Q: What does DFT-r2SCAN give for a two-dimensional structure of ordered Ge0.5Sn0.5I2 (under an in-plane biaxial strain of +1.5%)?
A: The IP is 6.11 eV.

Task: estimate the PBE+U result for Sr3AgVO6 [R-3c].
Answer: volume 14.4 Å³/atom

Task: estimate the DFT (LDA) result for HfTeSe [P3m1].
Answer: calculated energy gap 0.00 eV

Task: estimate the SevenNet-l3i5 (machine-learned potential) result for CrFeNi2 [Pmmm] (under biaxial strain of -0.8% in the (001) plane).
Answer: volume 11.0 Å³/atom

Task: estimate the MACE-MPA-0 (machine-learned potential) result for HfVTiO6 [P3m1].
Answer: elastic stiffness constant C44 142.6 GPa

Task: estimate the DFT-PBEsol result for Si3Sb4 [P31c] (remark: doubtful).
Answer: elastic stiffness constant C44 9.47 GPa, Voigt-Reuss-Hill Poisson ratio ν_VRH 0.370, longitudinal acoustic velocity (polycrystalline average) 2.906 km/s, shear sound speed (polycrystalline) 1.319 km/s and θD^el 144.7 K

Task: estimate the DFT-r2SCAN result for a sheet of HfZrS4 (on the lattice of HfTiS4) (remark: doubtful).
Answer: CBM effective mass 0.38 m0

Q: What does DFT-PBEsol give for Ba2TiSnO6 [P4/mmm] (+3% [100] uniaxial strain)?
A: The c-axis length is 4.041 Å, the density is 6.558 g cm⁻³, the avg. NN distance rNN is 2.174 Å, the distance from barium to the closest atom in its first coordination shell is 2.851 Å, the largest Ba–ligand distance in the first coordination shell is 2.952 Å and the average transverse strain is -0.654 %.

Q: What does DFT-PBE give for CsCl-type AgZn (under biaxial strain of +2% in the (001) plane)?
A: The volume is 16.2 Å³/atom.
As measured, unstrained AgZn (Pm-3m) has a volume of 15.72 Å³/atom (diffraction).

Task: estimate the DFT-PBEsol result for NbP [I41md].
Answer: lowest zone-center optical phonon frequency (negative if imaginary) 185.6 cm^-1

Q: What does DFT (LDA) give for a two-dimensional structure of Sb2S3?
A: The electron affinity is 5.32 eV.

Q: What does DFT-PBE give for GaBAsSb [R3m]?
A: The formation energy per atom is 0.06 eV atom⁻¹.

Task: estimate the DFT (LDA) result for ordered Cd0.8Hg0.2Te [Imm2] (uniaxial strain ∥ [100]: +1.5%, transverse dimensions constant).
Answer: mh* (harmonic average over directions) 0.080 m0, ΔE vs. the undeformed cell 1.650 meV atom⁻¹ and uniaxial normal stress (compression negative) 1.045 GPa

Q: What does DFT (LDA) give for BiPSTe2 [R3m] (remark: without LO-TO splitting)?
A: The maximum zone-center phonon frequency (no LO-TO splitting) is 286 cm^-1.

Task: estimate the rSCAN result for shandite Co3Sn2S2 (nonmagnetic calculation) (remark: doubtful: it includes the strain energy of another functional's geometry).
Answer: energy relative to the ferromagnetically initialized state -22.05 meV per Co atom

Q: What does DFT (LDA) give for Si3C [P-4m2] (biaxially strained by +3.6% in the (001) plane, cell otherwise fixed)?
A: The lowest zone-center optical phonon frequency (negative if imaginary) is 201.9 cm^-1.

Task: estimate the DFT-PBE result for TiGe2O6 [C2] (-2% biaxial strain in the (010) plane).
Answer: ΔE vs. the undeformed cell 3.051 meV atom⁻¹ and average in-plane stress (σxx + σyy)/2 (tensile > 0) -1.244 GPa

Task: estimate the PBE+D3(BJ) result for WMoS2Se2 [Cm] (uniaxial strain ∥ [010]: +1.6%, transverse dimensions constant).
Answer: static dielectric constant ε0 13.4

Task: estimate the DFT-PBEsol result for ordered InAs0.5P0.5 [P-4m2] (under biaxial strain of +2.4% in the (001) plane).
Answer: a 4.331 Å, c-axis length 5.817 Å, density 5.106 g cm⁻³, avg. NN distance rNN 2.595 Å, distance from indium to the closest atom in its first coordination shell 2.582 Å and largest In–ligand distance in the first coordination shell 2.636 Å

Task: estimate the EAM (force field) result for 2H-Ag (initially HCP).
Answer: volume 17.2 Å³/atom
Experimentally, it has a volume of 17.81 Å³/atom (diffraction).

Task: estimate the PBE+D3(BJ) result for TaReS4 [P-6m2].
Answer: density of electronic states g(E) within roughly 0.2 eV on either side of the Fermi level 0.689 states/eV per atom, spin polarisation near the Fermi level 9.62 % and largest local magnetic moment (spin contribution) 0.263 μ_B

Q: What does PET-OMat-S (machine-learned potential) give for ordered Hf0.75Zr0.25N [C2/m] (uniaxial strain ∥ [001]: +2%, transverse dimensions constant)?
A: The ΔE vs. the undeformed cell is 5.669 meV atom⁻¹ and the uniaxial normal stress (compression negative) is 7.548 GPa.

Task: estimate the SevenNet-0 (machine-learned potential) result for Mn2HgSeTe2 [P3m1] (remark: not the ground state).
Answer: lowest zone-center optical phonon frequency (negative if imaginary) 21.62 cm^-1

Task: estimate the GFN1-xTB (tight binding) result for C2Si [P3m1].
Answer: volume 9.3 Å³/atom

Q: What does DFT (LDA) give for hexagonal ZnSe?
A: The calculated energy gap is 1.33 eV.
In the lab, it shows a band gap of 2.8 eV (wurtzite).

Q: What does LAK give for Pd2Si [Fm-3m]?
A: The lowest zone-center optical phonon frequency (negative if imaginary) is 176.0 cm^-1.

Q: What does rigid-ion Morse (force field) give for Cu2O [Pn-3m] (+3% biaxial strain in the (111) plane)?
A: The volume is 13.3 Å³/atom.
In experiments on unstrained Cu2O (Pn-3m), the volume is 12.97 Å³/atom (diffraction).

Task: estimate the EAM (force field) result for FeCo2Pd [P4mm] (under biaxial strain of +1.2% in the (110) plane).
Answer: volume 12.4 Å³/atom

Q: What does DFT-PBE give for CaMgFe4O8 [R3m]?
A: The formation energy per atom is -1.65 eV atom⁻¹.

Q: What does DFT-r2SCAN give for Sn2SiGeO8 [Pmmm]?
A: The CBM effective mass is 0.25 m0.

Q: What does SevenNet-0 (machine-learned potential) give for LaSn2NbO6 [P4/mmm] (remark: without LO-TO splitting)?
A: The maximum zone-center phonon frequency (no LO-TO splitting) is 771 cm^-1.

Q: What does rev-vdW-DF2 give for ZrPtS2Se2 [P-3m1]?
A: The density is 6.343 g cm⁻³, the avg. NN distance rNN is 2.548 Å, the a is 3.693 Å, the c-axis length is 11.27 Å and the average distance from the Zr site to its 6 nearest neighbors is 2.578 Å.